* Sn$_4$Ge$_7$Si (space group P3m1): PBEsol (remark: without LO-TO splitting) highest zone-center phonon frequency 351 cm⁻¹
* Li$_4$SrN$_2$ (space group I4$_1$/amd): PET-OMAD-S (machine-learned potential) (remark: without LO-TO splitting) highest zone-center phonon frequency 717 cm⁻¹
* ZrTiSn2C4 (space group P3m1): PET-OMat-S (machine-learned potential) (remark: without LO-TO splitting) highest zone-center phonon frequency 680 cm⁻¹
* ZrPd$_2$Ag (space group I4/mmm): MACE-MPA-0 (machine-learned potential) (remark: without LO-TO splitting) highest zone-center phonon frequency 170 cm⁻¹
* WSCl$_4$ (tungsten thiotetrachloride) (space group P$\bar{1}$), at 1 gigapascals: HSE06+D3(BJ) (remark: without LO-TO splitting) highest zone-center phonon frequency 595 cm⁻¹
* CuI (copper(I) iodide) (space group Cmme): HSE06+D3(BJ) (remark: without LO-TO splitting) highest zone-center phonon frequency 259 cm⁻¹ [lab value: CuI (F-43m): highest zone-centre phonon 133 cm⁻¹ (single crystal, 80 K, Raman)]
* SrNbOsGa (space group F-43m): PBEsol (remark: without LO-TO splitting) highest zone-center phonon frequency 213 cm⁻¹
* InAl$_3$Sb$_2$P$_2$ (space group P3m1): PBEsol (remark: without LO-TO splitting) highest zone-center phonon frequency 429 cm⁻¹
* CdPb$_3$S$_2$Se$_2$ (space group Pmm2): PBEsol (remark: without LO-TO splitting) highest zone-center phonon frequency 199 cm⁻¹
* reidite (zirconium silicate), at 15 gigapascals: PBEsol (remark: without LO-TO splitting) highest zone-center phonon frequency 932 cm⁻¹ [lab value: ZrSiO4 (I41/a) at ambient pressure: highest zone-centre phonon 887 cm⁻¹ (298 K, Raman)]
* NaICl$_2$ (space group P6$_3$/mmc): PBEsol+D3(BJ) (remark: without LO-TO splitting) highest zone-center phonon frequency 304 cm⁻¹
* Ta$_2$NbSnS$_8$ (space group Pmm2): rVV10 (remark: without LO-TO splitting) highest zone-center phonon frequency 371 cm⁻¹
* cubic Pt$_3$Al, -1.5% [111] uniaxial strain: MACE-MPA-0 (machine-learned potential) (remark: without LO-TO splitting) highest zone-center phonon frequency 202 cm⁻¹
* MgAgInSi (space group Cm): PBEsol (remark: without LO-TO splitting) highest zone-center phonon frequency 258 cm⁻¹
* LiBSnO$_4$ (space group I$\bar{4}$): MACE-MPA-0+D3(BJ) (machine-learned potential) (remark: without LO-TO splitting) highest zone-center phonon frequency 825 cm⁻¹
* K2TeBr4 (space group I4/mmm): PBEsol (remark: without LO-TO splitting) highest zone-center phonon frequency 164 cm⁻¹